Mg3Cu5As4 (space group Pm)
functional: PBE
ΔE_f: -0.25 eV atom⁻¹

ZnTe on −2.5%-strained Ga3InSb4 (cation first)
functional: LDA
remark: positive if it keeps its carrier in the second material
offset between the valence band maxima: 0.908 eV
offset between the conduction band minima: 0.479 eV

Y3ScO6 (space group Ia-3)
functional: r2SCAN
ΔE_f: -3.84 eV atom⁻¹

Ca2SmNi2 (space group C2/m), (001)-oriented surface
functional: RPBE
ΔE_ads of undissociated N2 at the RPBE level: -0.59 eV

CoAlO3 (space group R3c), ion: Cu, by: interstitial
functional: the learned potential PET-MAD (on structures that it relaxed and DFT didn't)
MLIP-predicted E_m(Cu_i): 4.02 eV
MLIP copper interstitial migration energy for three-dimensional diffusion: 4.02 eV

NaMgAlH6 (space group R3)
functional: r2SCAN
ρ: 1.41 g/cm³
cohesive energy of the solid: 2.46 eV atom⁻¹

HfO2: monoclinic HfO2 with 1 C and 1 F added, and 3 O removed, in charge state −1, structure b2dfec
functional: PBEsol
E − E_initial: 0.31 eV

PtCd (space group P4/mmm)
functional: PBE
net magnetic moment μ: 0.00 Bohr magnetons per atom

monoclinic Li3InCl6 (space group C2/m), (010)-oriented surface
functional: r²SCAN+rVV10
E_vac − E_VBM: 7.75 eV

LiMgBO3 (space group C2/c)
functional: r2SCAN
ρ: 2.64 g/cm³
formation energy with respect to competing phases: -8 meV atom⁻¹
cohesive energy of the solid: 5.71 eV atom⁻¹

BaHBr (space group P4/nmm)
functional: r²SCAN+rVV10
theoretical electronic band gap: 3.43 eV

Li2IrGa (space group F-43m), (331)-oriented surface
functional: PBE
surface formation energy: 1.06 J/m2

BaAlO(BO3) (space group C2/c)
functional: r2SCAN
theoretical minimum vertical gap between the valence and conduction bands: 5.33 eV

Mo3O2S7 (space group Amm2)
functional: r2SCAN
ε_elec from r2SCAN: 7.86

InGaS3 (space group Cmc21)
functional: HSE06
theoretical electronic band gap: 2.77 eV
measured: InGaS3 (P61): band gap 2.73 eV (imaging spectroscopic ellipsometry)

Ti3Ge3Sb2S (space group P4/nmm), (001)-oriented surface
functional: r2SCAN
work function φ: 5.26 eV